DFT results

1. HfTiV2O8 (space group P1): MACE-MPA-0 (machine-learned potential) polycrystalline shear modulus in the Voigt-Reuss-Hill approximation 73.03 GPa, Hill-averaged Young's modulus 190.8 GPa, highest zone-center phonon frequency of the computed cell 733.5 cm⁻¹, alloy formation enthalpy from the Pc parent compounds HfVO4 and TiVO4 6.280 meV/atom, VRH Poisson's ratio 0.306, polycrystalline P-wave velocity 6.745 km s⁻¹
2. scandium aluminate (space group #160): PBEsol a 3.209 Å, lattice parameter c 17.47 Å
3. TaW2Mo2C5 (space group P3m1), neutral W vacancy (site 1 of 2), 40-atom cell: r²SCAN DOS near E_F (about ±0.4 eV) 0.283 states/eV per atom
4. Ta2NbC3 (space group #164), (10-10) facet, 10.9 Å thin film: revPBE DOS near E_F (about ±0.2 eV) 0.385 states/eV per atom
5. anatase-type zirconium oxide (space group #141), (001) facet, 5.3 Å thin film: SCAN VBM depth below vacuum 6.16 eV
6. zirconium ditelluride (space group #164), sheet, 3 ML: LDA calculated bandgap energy 0.00 eV
7. zincblende Sn0.5Ge0.5, (110) facet, 4.4 Å film with H-terminated surfaces: rev-vdW-DF2 VBM depth below vacuum 5.07 eV
8. α-tin(II) selenide, sheet, layer number N = 1: LAK (remark: doubtful) hole effective mass (harmonic mean over directions) 0.130 mₑ
9. TaWMoN3 (space group P3m1), Cl substituting for N (next to 3 Mo and 3 Ta), 1 in 12: PBE a 2.937 Å, lattice parameter c 8.913 Å, average distance from the dopant site to its 6 nearest neighbors 2.442 Å, volume change per atom 5.406 %
10. bismuth telluride chloride (space group #186), sheet, layer number N = 1: r2SCAN+D3(BJ) (remark: doubtful) VBM depth below vacuum 7.12 eV
11. zirconium(IV) sulfide (space group #186), sheet, layer number N = 1: PBE+D3(BJ) average nearest-neighbor distance 2.562 Å, distance between the outermost atomic planes 2.920 Å, a 3.647 Å
12. ordered Sn0.2Si0.8C (space group #156), neutral Si vacancy (site 1 of 4), simulation box of 30 atoms: PBEsol average outward displacement of the defect's nearest neighbors 0.260 Å, largest host-atom relaxation distance 0.290 Å
13. CdInAlO4 (space group #160): PBE hole effective mass (harmonic mean over directions) 2.786 mₑ, polycrystalline shear modulus in the Voigt-Reuss-Hill approximation 39.13 GPa, Hill-averaged Young's modulus 108.0 GPa, C11 203.9 GPa, C12 109.6 GPa
14. B20 cobalt monosilicide, (001) facet, 6.6 Å thin film: PBE work function Φ 4.55 eV [measured: CoSi (P213): work function = 4.87 eV (polycrystal)]
15. InGaAlP3 (space group #156): PBEsol a 3.954 Å, lattice parameter c 19.41 Å
16. Be12Pt (space group I4/mmm), neutral C interstitial, 52-atom cell, Pt-rich: PW91 (remark: doubtful: it includes the strain energy of another functional's geometry) defect formation energy 3.05 eV
17. SnSb2Te4 (space group #166): LDA volume per atom 30.8 A^3/atom [measured: volume = 31.94 Å³/atom (diffraction)]
18. TiMoN2 (space group #164): PBE bulk modulus K 312 GPa
19. Ti2CoPtSi2 (space group #11), (010) facet, 5.6 Å thin film: PBEsol work function Φ 4.64 eV
20. nickel, (111) facet, 4.0 Å thin film: PBE DOS near E_F (about ±0.2 eV) 1.773 states/eV per atom, electron spin polarization in an energy window around E_F -80.89 %, maximum local spin moment 0.716 μB
21. karrooite (magnesium dititanate), (001) facet, 15.0 Å thin film: PBEsol E_vac − E_CBM 3.89 eV
22. LiO4I (space group I41/a), sheet, 3 layers: PBE+D3(BJ) E_vac − E_CBM 6.70 eV
23. ilmenite cadmium metastannate (space group #148), (0001) facet, 15.0 Å thin film: PBE VBM depth below vacuum 6.29 eV
24. A15 triniobium aluminide (space group #223), neutral Nb-on-Al antisite defect, in the aluminum-rich limit, using a cell of 32 atoms: SCAN (remark: doubtful: it includes the strain energy of another functional's geometry) defect formation energy 0.65 eV
25. ordered Ta0.5Nb0.5As0.5P0.5 (space group #7): PBE volume per atom 16.8 A^3/atom
26. aluminum arsenide (space group #119), neutral As vacancy, -1% biaxial (001) strain, 32-atom supercell, Al-rich conditions: MACE-MPA-0 (machine-learned potential) defect formation energy 2.29 eV
27. NaLaZrTiO6 (space group #10): HSEsol calculated bandgap energy 3.38 eV
28. GeSb2S4 (space group #160), neutral Sb-on-Ge antisite defect, simulation box of 28 atoms: rev-vdW-DF2 average outward displacement of the defect's nearest neighbors 0.043 Å, largest host-atom relaxation distance 0.074 Å
29. HgSnNP (space group #156): PBE bulk modulus K 64 GPa
30. TlGaTe2 (space group I4/mcm): PBEsol bulk modulus K 29 GPa
31. HfSSe (space group #11), sheet, 3 ML: PBE+D3(BJ) E_vac − E_CBM 5.12 eV
32. ordered Al0.5In1.5PO5 (space group #1): r²SCAN (remark: doubtful: the cell and its end members may not have kept one structure) alloy formation enthalpy from the P-1 parent compounds In2PO5 and Al2PO5 25.17 meV/atom